{"compound": "Sc5As4Te", "space_group": "Immm, No. 71", "method": "DFT (LDA)", "E_f [eV per atom]": -1.44}
{"compound": "LaIr2In2", "space_group": "P4/nmm", "method": "DFT-r2SCAN", "theoretical energy gap [eV]": 0.00}
{"compound": "Zr3NiB3", "space_group": "Cmcm", "method": "DFT-r2SCAN", "volume per atom [Å³/atom]": 12.9}
{"compound": "ordered CdTe0.25Se0.75", "space_group": "I-42m, No. 121", "method": "G0W0 with spin-orbit coupling", "theoretical energy gap [eV]": 1.50}
{"compound": "Cr3Sr4O9", "space_group": "P3, No. 143", "method": "DFT-r2SCAN", "crystallographic density D_x [g cm⁻³]": 5.21, "energy above the convex hull of competing phases [meV atom⁻¹]": 21, "energy of cohesion [eV per atom]": 5.46}
{"compound": "Hf2CdCaO6", "space_group": "R3, No. 146", "method": "DFT-r2SCAN", "volume per atom [Å³/atom]": 13.3}
{"compound": "Ge3TeSe2", "space_group": "P3m1, No. 156", "method": "r2SCAN+D4", "E_f [eV per atom]": -0.13}
{"compound": "YTa(PO4)2(SeO4)", "space_group": "Cc", "method": "DFT-HSE06", "theoretical E_g^dir [eV]": 4.55, "theoretical SOC-corrected band gap [eV]": 4.53}
{"compound": "Ti3MoAl2", "space_group": "P-3m1", "method": "DFT-r2SCAN", "net spin moment [μB/atom]": 0.00}
{"compound": "YGeO", "space_group": "P4/nmm, No. 129", "method": "DFT-r2SCAN", "crystallographic density D_x [g cm⁻³]": 5.36, "energy above the convex hull of competing phases [meV atom⁻¹]": 95, "energy of cohesion [eV per atom]": 5.90, "electronic density of states at the Fermi level N(E_F) [per eV per atom]": 0.24}
{"compound": "GdNiO3", "space_group": "Pnma", "observed": "saturation moment per atom = 1.5 μB (powder, in a saturating field, 2 K, magnetization to 14 T)", "method": "DFT-r2SCAN", "remark": "the magnetic order is undecided", "maximum local magnetic moment [μ_B]": 6.86, "magnetic polarization J [T]": 1.74, "abs(P(E_F)) [%]": 100, "energy gain of the FM state over the most stable alternative spin configuration [meV per magnetic atom]": 1}
{"compound": "PbMgF6", "space_group": "R-3", "system": "(10-11) surface", "method": "r2SCAN+rVV10", "remark": "perhaps lowered by a distortion", "γ_surf [J/m2]": 0.82}